Calculated properties

At the r2SCAN level, Pd$_{3}$TaSi$_{5}$ (Imm2) shows a lattice constant a of 4.074 Å, a lattice constant b of 13.07 Å, a lattice constant c of 5.607 Å, a density of 7.123 g/cm³ and a mean distance to the nearest neighbour of 2.489 Å.
At the r2SCAN level, Pd2AuCuSn4 (P-3m1) shows a lattice constant a of 4.136 Å, a lattice constant c of 10.97 Å, a density of 9.693 g/cm³ and a mean distance to the nearest neighbour of 2.701 Å.
At the r2SCAN level, Al$_{4}$Ru$_{6}$SiGe (C2/m) (+0.5% [100] uniaxial strain) shows a lattice constant a of 8.451 Å, a lattice constant b of 5.931 Å, a lattice constant c of 6.630 Å, a density of 8.595 g/cm³, a mean distance to the nearest neighbour of 2.541 Å and a shortest distance from Si to its first shell of neighbours of 2.503 Å.
When Nb3SnS6 (P6322) is measured, a = 5.778, c = 14.394 Å (single crystal, single-crystal X-ray diffraction). When Nb3SnS6 (hexagonal, Sn-intercalated NbS2) is measured, the density is 4.707 g/cm³ (calculated from X-ray cell). According to r2SCAN, Nb3SnS6 (P6322) has a lattice constant a of 5.826 Å, a lattice constant c of 14.47 Å, a density of 4.605 g/cm³ and a mean distance to the nearest neighbour of 2.513 Å.
Experiment gives Pd2Ti (MoSi2 type, I4/mmm) at ambient pressure a = 3.24, c = 8.48 Å. According to r2SCAN, Pd$_{2}$Ti (I4/mmm) (P = 20 GPa) has a lattice constant a of 3.152 Å, a lattice constant c of 8.433 Å, a density of 10.34 g/cm³, a mean distance to the nearest neighbour of 2.599 Å, a shortest distance from Ti to its first shell of neighbours of 2.599 Å and a longest distance from Ti to its first shell of neighbours of 3.152 Å.
At the r2SCAN level, In2C3N6 (C2/m) shows a lattice constant a of 13.61 Å, a lattice constant b of 3.620 Å, a lattice constant c of 5.185 Å, a density of 4.547 g/cm³, a mean distance to the nearest neighbour of 1.394 Å and a β of the conventional cell of 90.23 °.
As measured, C10H10Cl2HgN6O2 (P-1) has a = 3.845, b = 6.417, c = 14.854 Å (single crystal, 298 K, single-crystal X-ray diffraction, on the paper's own axes). At the r²SCAN+D3(BJ) level, C$_{10}$H$_{10}$Cl$_{2}$HgN$_{6}$O$_{2}$ (P$\bar{1}$) (P = 1.5 GPa) shows a lattice constant a of 3.666 Å, a lattice constant b of 6.182 Å, a lattice constant c of 14.21 Å, a density of 2.762 g/cm³, a mean distance to the nearest neighbour of 1.275 Å and a shortest distance from H to its first shell of neighbours of 1.011 Å.
According to HSE06, InAl$_{3}$Ga$_{4}$As$_{6}$Sb$_{2}$ (Cm) (+1.2% [100] uniaxial strain) has a lattice constant a of 14.49 Å, a lattice constant b of 8.240 Å, a lattice constant c of 8.273 Å, a density of 4.814 g/cm³, a mean distance to the nearest neighbour of 2.510 Å and a shortest distance from Sb to its first shell of neighbours of 2.590 Å.
As measured, Zn2SiO4 (Imma) has a = 5.74, b = 11.507, c = 8.396 Å (diffraction, on the paper's own axes). As measured, unstrained Zn2SiO4 (beta (modified spinel), Imma) has a density of 5.34 g/cm³. At the HSE06 level, Zn$_{2}$SiO$_{4}$-V (Imma) (-3% (001) biaxial strain) shows a lattice constant a of 5.580 Å, a lattice constant b of 11.18 Å, a lattice constant c of 8.796 Å, a density of 5.396 g/cm³, a mean distance to the nearest neighbour of 1.770 Å and a shortest distance from Si to its first shell of neighbours of 1.625 Å.
According to r2SCAN, NiSn4 (P3121) has a lattice constant a of 6.768 Å, a lattice constant c of 8.661 Å, a density of 7.735 g/cm³ and a mean distance to the nearest neighbour of 2.736 Å.
Measurements on CS2 (Cmce) at ambient pressure find a density of 1.554 g/cm³. According to r²SCAN+D3(BJ), CS2 (P42/mnm) (at 0.5 GPa) has a lattice constant a of 5.116 Å, a lattice constant c of 5.740 Å, a density of 1.683 g/cm³, a mean distance to the nearest neighbour of 1.550 Å and a mean distance from the S site to its first shell of neighbours of 1.550 Å.
At the PBEsol level, Zn$_{5}$MgS$_{6}$ (P3m1) shows a lattice constant a of 3.818 Å, a lattice constant c of 18.77 Å, a density of 3.808 g/cm³ and a mean distance to the nearest neighbour of 2.328 Å.
In experiments on CuLa2O4 (I4/mmm), a = 3.778, c = 13.093 Å (tetragonal K2NiF4 type). In experiments on CuLa2O4 (Cmce), the density is 7.03 g/cm³ (single crystal, annealed in N2). At the r2SCAN level, T′-CuLa$_{2}$O$_{4}$ shows a lattice constant a of 3.992 Å, a lattice constant c of 12.60 Å, a density of 6.706 g/cm³, a mean distance to the nearest neighbour of 2.210 Å, a shortest distance from O to its first shell of neighbours of 1.996 Å and a longest distance from O to its first shell of neighbours of 2.371 Å.
According to r2SCAN, ZnMnZr$_{2}$ (P4/mmm) has a lattice constant a of 4.554 Å, a lattice constant c of 3.307 Å, a density of 7.332 g/cm³, a mean distance to the nearest neighbour of 2.814 Å, a shortest distance from Zr to its first shell of neighbours of 2.814 Å and a longest distance from Zr to its first shell of neighbours of 2.814 Å.
In the lab, unstrained YbRbSe2 (R-3m) shows a = 4.137, c = 23.643 Å (single crystal, 200 K, single-crystal X-ray diffraction). According to HSE06, YbRbSe$_{2}$ (R$\bar{3}$m) (-0.5% (0001) biaxial strain) (remark: doubtful: two programs disagree under PBEsol) has a lattice constant a of 4.129 Å, a lattice constant c of 23.88 Å, a mean distance to the nearest neighbour of 2.980 Å, a shortest distance from Se to its first shell of neighbours of 2.835 Å, a longest distance from Se to its first shell of neighbours of 2.835 Å and a strain normal to the (0001) plane of 0.297 %.
At the r2SCAN level, Ga$_{6}$Co$_{5}$ (Immm) (+1% [100] uniaxial strain) shows a lattice constant a of 4.056 Å, a lattice constant b of 5.556 Å, a lattice constant c of 12.02 Å, a density of 8.743 g/cm³, a mean distance to the nearest neighbour of 2.430 Å and a shortest distance from Ga to its first shell of neighbours of 2.416 Å.
According to r2SCAN, Ti$_{3}$HfSe$_{8}$ (C2/m) (P = 0.5 GPa) has a lattice constant a of 11.54 Å, a lattice constant b of 7.249 Å, a lattice constant c of 6.464 Å, a density of 5.859 g/cm³, a mean distance to the nearest neighbour of 2.520 Å and a shortest distance from Se to its first shell of neighbours of 2.511 Å.
At the PBEsol level, CoFe$_{6}$Si (P4/mmm) (+1.5% (110) biaxial strain) shows a lattice constant a of 3.936 Å, a lattice constant c of 5.631 Å, a density of 8.040 g/cm³, a mean distance to the nearest neighbour of 2.419 Å, a shortest distance from Si to its first shell of neighbours of 2.421 Å and a longest distance from Si to its first shell of neighbours of 2.421 Å.
When unstrained NiPt2Fe (ferronickelplatinum, P4/mmm) is measured, a = 3.871, c = 3.635 Å and the density is 15.39 g/cm³. At the r2SCAN level, NiPt$_{2}$Fe (P4/mmm) (+0.75% (001) biaxial strain) shows a lattice constant a of 3.883 Å, a lattice constant c of 3.609 Å, a density of 15.40 g/cm³, a mean distance to the nearest neighbour of 2.651 Å, a shortest distance from Ni to its first shell of neighbours of 2.651 Å and a longest distance from Ni to its first shell of neighbours of 2.746 Å.
At the HSE06 level, SnAg$_{2}$SrS$_{4}$ (I222) shows a lattice constant a of 6.893 Å, a lattice constant b of 7.224 Å, a lattice constant c of 7.812 Å, a density of 4.699 g/cm³, a mean distance to the nearest neighbour of 2.512 Å and a shortest distance from Sr to its first shell of neighbours of 3.179 Å.
At the HSE06 level, HgZn5S5Se (P3m1) (-1.6% uniaxial strain along [0001]) shows a lattice constant a of 3.933 Å, a lattice constant c of 19.06 Å, a density of 4.987 g/cm³, a mean distance to the nearest neighbour of 2.365 Å, a shortest distance from Se to its first shell of neighbours of 2.431 Å and a longest distance from Se to its first shell of neighbours of 2.452 Å.
According to r2SCAN, Ru$_{3}$CoW (Cm) (-0.5% [001] uniaxial strain) has a lattice constant a of 8.393 Å, a lattice constant b of 3.774 Å, a lattice constant c of 5.929 Å, a density of 13.54 g/cm³, a mean distance to the nearest neighbour of 2.594 Å and a shortest distance from W to its first shell of neighbours of 2.591 Å.
Experimentally, C6H2F4 (P21/c) has a = 4.472, b = 10.285, c = 6.342 Å (single crystal, 135 K, single-crystal diffraction, on the paper's own axes). At the r²SCAN+D3(BJ) level, C$_{6}$H$_{2}$F$_{4}$ (P2$_{1}$/c) shows a lattice constant a of 4.457 Å, a lattice constant b of 10.02 Å, a density of 1.906 g/cm³, a mean distance to the nearest neighbour of 1.254 Å, a β of the conventional cell of 107.0 ° and a shortest distance from F to its first shell of neighbours of 1.340 Å.
According to r2SCAN, Fe$_{2}$CaC$_{2}$ (I4/mmm) (P = 4 GPa) has a lattice constant a of 3.442 Å, a lattice constant c of 9.640 Å, a density of 5.111 g/cm³, a mean distance to the nearest neighbour of 2.099 Å, a shortest distance from Ca to its first shell of neighbours of 2.926 Å and a longest distance from Ca to its first shell of neighbours of 3.442 Å.